Simulation summary

We ran r²SCAN on monoclinic V2NbO6 (C2/m, monoclinic) and found that its volume is 10.5 A^3/atom.

When CuNi(CN)4 (Cmmm) is calculated with r²SCAN, the largest atomic magnetic moment is 0.70 Bohr magnetons, the magnetisation μ_0M is 0.00 T and the magnetic energy difference ΔE = E_other − E_FM (lowest-energy other order) is -2 meV per magnetic atom.

We ran r²SCAN on cubic ZnO2 (zinc peroxide) (Pa-3, cubic) and found that its theoretical VBM–CBM gap is 2.88 eV. In experiments on ZnO2 (Pa-3), the band gap is 4.6 eV (nanostructure, optical absorption).

We ran HSE06 on monoclinic Pd3S4Br2 (C2/m, monoclinic) and found that its theoretical VBM–CBM gap is 1.31 eV.

When hexagonal Co2ScC2 (P6_3/mmc, hexagonal) is calculated with r²SCAN, the volume is 10.0 A^3/atom.

We ran r²SCAN on cubic BaP2N4 (F-43m, cubic) and found that its shear modulus is 112.8 GPa and its tensile modulus is 283 GPa.

We ran r2SCAN+rVV10 on rhombohedral TlPF6 (thallium hexafluorophosphate) (R-3m, rhombohedral) and found that its net magnetization is 0.00 μB/atom.

When monoclinic KH2PO4 (potassium dihydrogen phosphate) (Cc, monoclinic) is calculated with r2SCAN+rVV10, the ρ_calc is 2.41 g cm⁻³, the energy above the lowest-energy combination of other phases is -24 meV atom⁻¹ and the cohesive energy is 4.56 eV per atom. In experiments on KH2PO4 (tetragonal, I-42d), the density is 2.338 g/cm³ (single crystal).

We ran r2SCAN+U on LiBiFe2O6 (Fdd2) and found that its ρ_calc is 6.11 g cm⁻³.

We ran G0W0 with the Bethe-Salpeter equation (from r2SCAN) on CsBr2 (I4/mmm) and found that its theoretical G0W0+BSE optical gap is 2.65 eV, its lowest direct exciton energy (G0W0+BSE) is 2.70 eV and its theoretical binding energy of the exciton associated with the optical gap is 1.14 eV.

We ran r²SCAN on hexagonal Rh3LaSi2 (P6/mmm, hexagonal) and found that its ρ_calc is 8.39 g cm⁻³ and its DOS at E_F is 0.23 per eV per atom.

We ran r2SCAN+U on orthorhombic AlFeLi2O4 (C222_1, orthorhombic) and found that its net magnetization is 0.00 μB/atom.